## In2SiO5 (P-1), Mg substituting for In (site 4 of 4), 1 in 8
SevenNet-0 (machine-learned potential) results
substitution energy: -1.12 eV

## Bi$_{2}$NdLi$_{3}$ (P-3m1, No. 164)
MACE-MPA-0 (machine-learned potential) results
volume: 23.7 Å³/atom
experimental value: volume = 23.26 Å³/atom (200 K, diffraction)

## AuPtSc (I4mm, No. 107), titanium substituting for scandium, with 11.1% titanium
r²SCAN results
density of states within about 0.4 eV of the Fermi level: 0.433 states/eV per atom

## MoCuAl4 (P4/mmm), Mn substituting for Cu, 1 in 4
WC results
density of states within about 0.4 eV of the Fermi level: 0.596 states/eV per atom
spin polarisation near the Fermi level: -11.75 %
net spin moment of the cell: 3.676 μB
largest spin moment on one atom: 2.802 μB

## MoW$_{2}$Ta, (010) surface slab, thickness ≈ 11 Å, indices referred to the ordered cell, Ru substituted for the outermost Mo
LDA results
calculated band gap: 0.00 eV

## CoNb$_{4}$As (P4/mcc, No. 124), neutral cobalt vacancy, 24-atom host supercell
PBEsol+DMFT results
largest lasting moment of a d shell in the paramagnet: 0.115 μB
largest instantaneous moment of a d shell: 1.748 μB

## Cu$_{4}$PtLa (F-43m, No. 216), neutral platinum vacancy, vs. pure elements, 24 atoms/cell
r²SCAN results
formation energy: 2.04 eV

## NiPtSb$_{4}$ (P2/m, No. 10)
MS-B86bl results
density of states within about 0.4 eV of the Fermi level: 0.354 states/eV per atom